Cu3Au-type Ni3Pt | LDA (VWN) (remark: doubtful) | mean Fermi velocity 2.294 10⁵ m/s
NiRhCo2 (space group P3m1, No. 156), with the lattice vectors of RuRhCo2 | revTPSS | net magnetic moment 1.20 μB per atom
BiTe (space group R-3m, No. 166) | r2SCAN | computed band gap 0.00 eV
Sb2SeTe2, sheet, +1.5% biaxial strain in its plane | PET-OMat-S (machine-learned potential) | lowest optical phonon at the zone centre (negative if imaginary) 46.27 cm⁻¹
PtNiSi (space group F-43m) | PBE | density of states within about 0.2 eV of the Fermi level 0.596 states/eV per atom | mean Fermi velocity 6.774 10⁵ m/s
W2MoNbTe8 (space group P3m1, No. 156), at a pressure of 4 GPa | LDA | computed band gap 0.00 eV
Pt6TiSi2 (space group P-6, No. 174), under biaxial strain of -2% in the (0001) plane | rSCAN | volume 14.9 Å³ per atom
YNi4As2 (space group P4_2/mnm, No. 136) | PBE | formation energy -0.63 eV per atom
IrSb3 (space group Im-3) | AM05 | volume 24.9 Å³ per atom [observed: volume = 24.76 Å³/atom (diffraction)]
gamma-Ge3N4 (space group Fd-3m) | TPSS (remark: doubtful: it includes the strain energy of another functional's geometry) | formation energy 0.05 eV per atom [observed: Ge3N4 (phase not stated): formation enthalpy = -68.2 kJ/mol (298 K)]
ZB GaAs | PBEsol | volume 22.7 Å³ per atom [observed: volume = 22.59 Å³/atom (diffraction)]
WMoS6 (space group P4/mmm) | PBE | volume 25.7 Å³ per atom